Crystal & Symmetry & System & Theory & Remark & Result & observed \\
\hline
YLuInF7 & Amm2, no. 38 & - & PBEsol & - & V/N 16.6 Å³/atom & - \\
TaInS2 & P-6m2 & +2.4% uniaxial strain along [0001], other dimensions held & PBEsol & - & electrical resistivity at 300 K 36.3 μΩ cm & - \\
CuAgV2O6 & R3, no. 146 & - & MGGAC & doubtful & harmonic mean of the directional hole effective masses 3.554 mₑ & - \\
Na2Hf3ZrN6 & Cm, no. 8 & - & MACE-MPA-0 (machine-learned potential) & - & Voigt–Reuss–Hill shear modulus 76.40 GPa; Young's modulus (Voigt–Reuss–Hill average) 191.8 GPa; largest normal-mode wavenumber at the simulation cell's Brillouin-zone center 609.0 cm⁻¹; alloy formation enthalpy from the P-3m1 parent compounds NaHf2N3 and NaZr2N3 2.411 meV atom⁻¹; ν (Hill average) 0.255; aggregate compressional wave velocity VP 5.340 km s⁻¹ & - \\
CaAl2S4 & I422, no. 97 & - & LDA & - & calculated Eg^dir 3.470 eV & CaAl2S4 (Fddd): optical gap 4.83 eV (at 13 K, by optical absorption, on a single crystal) \\
CsH2I & Pmmn, no. 59 & - & HSE06+D3 & - & lowest zone-centre optic mode frequency (negative when imaginary) -173.1 cm⁻¹ & - \\
NaMg2GaO4 & I-42m, no. 121 & - & HSE06 & - & V/N 12.4 Å³/atom & - \\
AuI & Cmme, no. 67 & - & LDA & - & calculated Eg^dir 1.667 eV & - \\
LaPdGe2Si & I4mm, no. 107 & - & TM & - & V/N 19.0 Å³/atom & - \\
Gd3AlO & P-4m2, no. 115 & - & HSE06 & - & DOS near EF (about ±0.4 eV) 0.437 states/eV per atom; largest local magnetic moment (spin contribution) 7.113 μB & - \\
Y6InBiC2 & Fm-3m, no. 225 & - & r²SCAN & - & ΔHf -0.76 eV atom⁻¹ & - \\
Cu2Bi2O2SSe & P4mm, no. 99 & ε_[001] = +1.2%, uniaxial & r2SCAN+D3(BJ) & - & energy relative to the unstrained structure 0.557 meV atom⁻¹; σ_uniaxial (tensile > 0) 0.914 GPa & - \\